First-principles data

Calculations on Hg3SSeTe (Cm, no. 8) with PBEsol yield an incompressibility of 50 GPa.
With PET-MAD-S 1.6 (machine-learned potential), we obtain for ScGa5N6 (P3m1, no. 156) an incompressibility of 177 GPa.
Calculations on Ba2Zn4AlGaGe2 (Amm2) with PBEsol yield an incompressibility of 59 GPa.
Calculations on RbTlSe (R3m, no. 160) with MACE-MPA-0 (machine-learned potential) yield an incompressibility of 14 GPa.
With PBEsol, we obtain for CdPb3S3Se (R3m) an incompressibility of 63 GPa.
With PBEsol, we obtain for InYAuAg (F-43m, no. 216) an incompressibility of 99 GPa.
With PBEsol, we obtain for SrAs2Sc2O7 (R32) an incompressibility of 49 GPa.
Calculations on V2Pt3 (I4/mmm, no. 139) with r2SCAN yield an incompressibility of 258 GPa.
Calculations on CuAgHgGeS4 (I-4, no. 82) with PET-OMat-S (machine-learned potential) yield an incompressibility of 61 GPa.
Calculations on CdZn4Se4Te (Imm2, no. 44) with MACE-MPA-0+D3(BJ) (machine-learned potential) yield an incompressibility of 57 GPa.
Calculations on RbBeSb (P-6m2, no. 187) with HSE06 yield an incompressibility of 32 GPa.
Calculations on KCdBiCl6 (P312) with PBEsol yield an incompressibility of 14 GPa.
With PBEsol, we obtain for ScZrZn2 (Amm2, no. 38) an incompressibility of 95 GPa.
With PBEsol, we obtain for SrYAgSe3 (Cmcm, no. 63) an incompressibility of 50 GPa.
With MACE-MPA-0 (machine-learned potential), we obtain for LiMn2GaO4 (I-42m) (remark: not the ground state) an incompressibility of 94 GPa.
Calculations on SrCaF2Br2 (P-1, no. 2) with SevenNet-0 (machine-learned potential) yield an incompressibility of 22 GPa.
With LDA, we obtain for CuHg2AlSe4 (I-4, no. 82) an incompressibility of 66 GPa.
With PET-OMat-S (machine-learned potential), we obtain for Mg4NiRh (Cmmm, no. 65) an incompressibility of 62 GPa.
With PBEsol, we obtain for GeHfO3 (R3m, no. 160) an incompressibility of 129 GPa.
Calculations on V2GaC (R-3m, no. 166) with PBEsol yield an incompressibility of 181 GPa.
With PET-OMAD-S (machine-learned potential), we obtain for LaRu2B2 (I4/mmm) (remark: doubtful: the cell is unstable against strain in DFT) an incompressibility of 95 GPa.
With r2SCAN, we obtain for YBiV2O8 (I-4m2, no. 119) an incompressibility of 133 GPa.
Calculations on MgMoRh2 (P4/mmm, no. 123) with PBEsol yield an incompressibility of 180 GPa.
With PET-OMat-S (machine-learned potential), we obtain for ordered Ga0.4Al0.6N (Imm2, no. 44) an incompressibility of 182 GPa.
With PBEsol, we obtain for Sr2ZnNBi (P2_1/m, no. 11) an incompressibility of 46 GPa.
Calculations on BaPtSnGe2 (I4mm) with MACE-MPA-0 (machine-learned potential) yield an incompressibility of 68 GPa.
Calculations on BaMgC2O6 (R-3) with PBEsol yield an incompressibility of 74 GPa. In experiments on BaMgC2O6 (R-3c), the bulk modulus is 66.2 GPa (single crystal, single-crystal X-ray diffraction in a diamond-anvil cell).
With optB88-vdW, we obtain for Hg4S3Se (I4/mmm) an incompressibility of 65 GPa.
Calculations on ordered W0.8Mo0.2C (Amm2, no. 38) with PET-OMAD-S (machine-learned potential) yield an incompressibility of 359 GPa.
With N12, we obtain for CuAuCdSiTe4 (I-4, no. 82) an incompressibility of 51 GPa.
With HISS, we obtain for WNi2 (P6/mmm, no. 191) an incompressibility of 298 GPa.
Calculations on Ti2NbGe2Si4 (C222) with PBEsol yield an incompressibility of 156 GPa.